Simulation summary

PET-OMat-S (machine-learned potential) run on orthorhombic lutetium rhodium cobalt carbide (Lu2RhCoC2) (Pmmm, No. 47) finished: volume per atom = 14.9 Å3/atom
PBEsol+D3(BJ) run on orthorhombic gallium aluminum arsenide (Ga2AlAs3) (Imm2, No. 44), +0.8% axial strain in the [010] direction finished: volume per atom = 22.2 Å3/atom
TPSS run on orthorhombic MgSiAs2 (Pna21, No. 33) finished: volume per atom = 23.9 Å3/atom
PET-MAD-S 1.6+D3(BJ) (machine-learned potential) run on Li2Al2Se3Te (C2) finished: volume per atom = 24.2 Å3/atom
PBE run on orthorhombic AgCuAs2S2 (Pmn21, No. 31), biaxial ε∥ = -1%, (010) plane finished: volume per atom = 21.7 Å3/atom
PBEsol run on hexagonal La-Ga compound LaGa2 (P6/mmm, No. 191) finished: volume per atom = 23.1 Å3/atom; vs expt.: volume 23.72 Å³/atom (293 K, diffraction)
PBEsol run on tetragonal Zn2SSe (P-4m2, No. 115) finished: volume per atom = 20.7 Å3/atom
PBEsol run on In2GaAlO6 (Cm), +3% biaxial strain in the (001) plane finished: volume per atom = 12.1 Å3/atom